crystal	symmetry	case	method	result	observed
CN3Ti4	Cmmm	+1% biaxial strain in the (001) plane	LDA (VWN)	D(E) averaged from about 0.2 eV below to about 0.2 eV above EF 0.371 states/eV per atom	-
zirconium monosilicide (ZrSi)	Cmmm	on the lattice of TiSi	PBE	D(E) averaged from about 0.2 eV below to about 0.2 eV above EF 0.327 states/eV per atom; average band velocity magnitude at EF 7.933 10⁵ m/s	-
WMoCu3Al3	Pmm2	+1.6% uniaxial strain along [100], other dimensions held	PBE	D(E) averaged from about 0.2 eV below to about 0.2 eV above EF 0.524 states/eV per atom; ΔE vs. the undeformed cell 2.199 meV atom⁻¹; uniaxial stress (tension positive) 3.248 GPa	-
P3Ru2	P63/mmc	-	PW91	D(E) averaged from about 0.2 eV below to about 0.2 eV above EF 0.625 states/eV per atom	-
silver (Ag)	C2/m	-1.2% biaxial strain in the (001) plane	rVV10	D(E) averaged from about 0.2 eV below to about 0.2 eV above EF 0.276 states/eV per atom; average band velocity magnitude at EF 13.90 10⁵ m/s; ΔE vs. the undeformed cell 1.465 meV atom⁻¹; average in-plane normal stress (+ tensile, − compressive) -1.047 GPa	-
NNbTa	P3m1	-	PW91	D(E) averaged from about 0.2 eV below to about 0.2 eV above EF 0.378 states/eV per atom; average band velocity magnitude at EF 6.423 10⁵ m/s	-
GeTa	F-43m	-	PBEsol	D(E) averaged from about 0.2 eV below to about 0.2 eV above EF 0.821 states/eV per atom; average band velocity magnitude at EF 3.800 10⁵ m/s; C11 105.6 GPa; C12 94.03 GPa; C44 -14.22 GPa	-
AsRuO3	R3m	+1.6% biaxial strain in the (0001) plane, other dimensions held	PBEsol	D(E) averaged from about 0.2 eV below to about 0.2 eV above EF 0.634 states/eV per atom; ΔE vs. the undeformed cell 6.684 meV atom⁻¹; average in-plane normal stress (+ tensile, − compressive) 5.003 GPa	-
NbW3	Ama2	-	r2SCAN	D(E) averaged from about 0.2 eV below to about 0.2 eV above EF 0.628 states/eV per atom	-
WMoO6	P4/mmm	at 2.5 GPa	TPSS	D(E) averaged from about 0.2 eV below to about 0.2 eV above EF 0.062 states/eV per atom	-
BHf2O	R-3m	-	LDA	D(E) averaged from about 0.2 eV below to about 0.2 eV above EF 0.297 states/eV per atom; average band velocity magnitude at EF 6.695 10⁵ m/s	-
AlCu2Mn Heusler alloy	Fm-3m	-	LDA	D(E) averaged from about 0.2 eV below to about 0.2 eV above EF 0.385 states/eV per atom; average band velocity magnitude at EF 6.579 10⁵ m/s; DOS spin polarization near EF -9.04 %; highest spin moment of any atom 3.011 μB	ordered moment 3.7 μB (for Mn, 77 K, neutron diffraction)
NRuW	P4/nmm	-	LDA	D(E) averaged from about 0.2 eV below to about 0.2 eV above EF 0.709 states/eV per atom	-
Ag3W4	Fmm2	-	r²SCAN+D3(BJ)-ATM+SOC	D(E) averaged from about 0.2 eV below to about 0.2 eV above EF 0.525 states/eV per atom	-
ordered NiSi0.25Ge0.75	Pm	-	PBEsol	D(E) averaged from about 0.2 eV below to about 0.2 eV above EF 0.297 states/eV per atom	-
CoRhAl2	P4/mmm	-	r2SCAN	D(E) averaged from about 0.2 eV below to about 0.2 eV above EF 0.269 states/eV per atom; average band velocity magnitude at EF 4.844 10⁵ m/s; DOS spin polarization near EF 48.52 %; highest spin moment of any atom 0.648 μB	-